Computed values

w-boron nitride, neutral vacant B site, B-rich environment, 48 atoms per supercell
functional: r²SCAN+rVV10
remark: doubtful: it includes the strain energy of another functional's geometry
ΔE_f: 7.98 eV

Ga4Te3S (P3m1)
functional: vdW-DF2
calculated largest spacing between adjacent energy levels near the Fermi level: 0.424 eV
calculated energy separation between the highest filled and lowest empty states: 0.424 eV

alpha-germanium selenide (Pnma, #62), 2D sheet, 1-layer slab
functional: r2SCAN
ionization energy: 4.59 eV
expt.: GeSe (orthorhombic layered, Pnma): ionisation energy 5.48 eV (XPS)

ordered In0.25Ga0.25Sc0.5N (P3m1, #156), neutral vacant Sc site (site 2 of 2), 32 atoms per supercell
functional: r2SCAN
mean outward NN displacement Δr around the defect: 0.198 Å
largest host-atom relaxation distance: 0.368 Å

MgNiO2 (R-3m, #166), (11-20)-oriented surface, d_slab = 9.0 Å
functional: LDA
electron work function: 4.28 eV

Ta2ZnS4 (P-3m1), sheet, 1 layer
functional: r2SCAN
ionization energy: 5.56 eV

ordered Si0.5Sn0.5 (F-43m, #216), (110)-oriented surface, H-terminated 6.4 Å slab
functional: PBE
surface energy γ relative to the bulk crystal and gas-phase H2: 0.281 J m-2

GaAl2N3 (P3m1, #156), Sn substituting for Al (site 2 of 2), substitution level 1/8
functional: mBJ
remark: doubtful
total magnetization of the cell: 0.000 μB
highest spin moment of any atom: 0.000 μB

Co2Pt3Ni (C2/m)
functional: SevenNet-0 (machine-learned potential)
remark: without LO-TO splitting
highest phonon wavenumber at q = 0 (without LO–TO splitting): 205 1/cm

BeZnO2 (Pmn21)
functional: MACE-MPA-0 (machine-learned potential)
formation energy per atom: -2.13 eV per atom

ordered Hf0.5Zr0.25Ti0.25Si (Pm, #6), ε_biaxial = +4.5%, strain plane (001) in the ordered-cell basis
functional: revPBE
electronic density of states near the Fermi level (within about 0.4 eV): 0.333 states/eV per atom

ordered Ga0.5Al0.5N (C222, #21), Cd substituting for Al, in-plane biaxial strain of -1.5%, (110) orientation (pseudocubic {100}), 1-in-8 substitution
functional: PBE+D3(BJ)
remark: doubtful: the moment doesn't fit the electron count, so bands are partly filled on this k-mesh
calculated largest spacing between adjacent energy levels near the Fermi level: 2.267 eV
calculated energy separation between the highest filled and lowest empty states: 0.000 eV

ordered Ta0.75Nb0.25S2, 2D sheet
functional: r2SCAN
electron work function: 6.11 eV

ordered Ta1.5Nb0.5VN3 (P3, #143)
functional: WC
calculated bandgap: 0.00 eV

zinc selenide (I-4m2, #119)
functional: r2SCAN
average volume per atom: 22.7 Å³ per atom
expt.: ZnSe (F-43m): volume 22.55 Å³/atom (diffraction)

YScAl2O6 (R32, #155)
functional: HSE06
calculated bandgap: 5.79 eV

rock-salt LuS (Fm-3m), (001) surface, 15.9 Å film
functional: PBE
electronic density of states near the Fermi level (within about 0.2 eV): 0.344 states/eV per atom

Zn5Se3Te2 (Imm2), (100) surface, 4.1 Å film
functional: PET-MAD-S 1.6 (machine-learned potential)
specific surface energy: 0.32 J m-2

CuZnSSe (P3m1, #156), (11-20)-oriented surface, d_slab = 7.6 Å
functional: PBE
specific surface energy: 0.38 J m-2

Ta6AsP5 (P-62m, #189)
functional: PET-OMAD-S (machine-learned potential)
formation energy per atom: -0.84 eV per atom

TiNbCo4 (F-43m)
functional: LAK
electronic density of states near the Fermi level (within about 0.4 eV): 1.064 states/eV per atom
degree of spin polarisation around E_F: -14.41 %
highest spin moment of any atom: 1.746 μB

ordered Ge0.5Si0.5C (R3m, #160)
functional: PET-MAD-S 1.6 (machine-learned potential)
average volume per atom: 11.5 Å³ per atom

IrPt2PdSi4 (Pm), neutral Si vacancy (site 1 of 4), 32-atom cell, from the pure elements
functional: PET-OMat-S (machine-learned potential)
ΔE_f: 1.46 eV

TaMoGe2Si2 (I4_1md, #109)
functional: AM05
electronic density of states near the Fermi level (within about 0.4 eV): 0.301 states/eV per atom